LDA predicts that a two-dimensional (2D) nanosheet of PbZnSe₂ (180°-twisted bilayer, Se-on-Se stacking) (remark: doubtful) has a work function of 2.9 eV.
PBEsol predicts that Ca₂LaGeN [P4/mmm] has a density of states within about 0.4 eV of the Fermi level of 0.092 states/eV per atom, a shear modulus (Hill average) of 54.07 GPa, a Young's modulus (Hill average) of 128.9 GPa, an elastic constant C11 of 142.2 GPa, an elastic constant C12 of 30.56 GPa and an elastic constant C13 of 30.60 GPa.
As measured, GaPO4 (P3121) has a band gap of 7.1 eV. r2SCAN predicts that GaPO4 [I-4] has a calculated band gap of 5.5 eV.
PBEsol gives BaPb₂ [P3̄m1] a volume of 36 Å³ per atom.
EAM (force field) gives TaTiCo₂Pt₂Al₂ [Pmm2] (superlattice with 1/1 periodicity) an elastic Debye temperature of 292.4 K.
HSE06 predicts that TaNb [R3̄m] has a density of states within about 0.4 eV of the Fermi level of 0.684 states/eV per atom.
HSE06 predicts that LiAu₂ [Fd3̄m] (remark: doubtful: it includes the strain energy of another functional's geometry) has a formation energy of -0.3 eV per atom.
HSE06 predicts that TiCrMo2C2N2 [P3m1] (1 + 1 superlattice) has a calculated band gap of 0.0 eV.
As measured, V3Ga (Pm-3n) has a band gap of 0 eV (a metal, no gap). PBEsol predicts that A15 V₃Ga [Pm3̄n] has a calculated band gap of 0.0 eV.
PET-OMat-S (machine-learned potential) predicts that La₂VWN₄ [P4/mmm] (superlattice with 1/1 periodicity) has an elastic constant C44 of 102.0 GPa, a Poisson's ratio (Hill average) of 0.214, a longitudinal speed of sound in a polycrystal of 6.275 km/s, a transverse speed of sound in a polycrystal of 3.787 km/s and an elastic Debye temperature of 515.8 K.
MACE-MPA-0 (machine-learned potential) predicts that B82-Zr₂Al has a formation energy of -0.4 eV per atom.
SCAN+rVV10 gives Ni₆SiGe [Fm3̄m] (superlattice with 1/1 periodicity) a density of states within about 0.4 eV of the Fermi level of 0.618 states/eV per atom.
PBEsol gives CdHgMg₄S₂Te₃Se [Cm] (superlattice with 2/2 periodicity) a formation energy of -0.8 eV per atom.
vdW-DF predicts that TiRu₃Al₂ [Cmmm] has a density of states within about 0.4 eV of the Fermi level of 0.689 states/eV per atom.
r2SCAN gives ZrTiGe [P4/nmm] a volume of 18 Å³ per atom.
LAK predicts that Nb₂Cd₃Ir₃ [R3̄m] (superlattice with 1/1 periodicity) (remark: doubtful: it includes the strain energy of another functional's geometry) has a formation energy of 0.1 eV per atom.